DFT-PBEsol run on AgBi3S5 (C2/m), +3% biaxial strain in the (100) plane finished: mean atomic volume = 25 Å3/atom [observed: unstrained AgBi3S5 (C2/m): volume = 24.46 Å³/atom (diffraction)]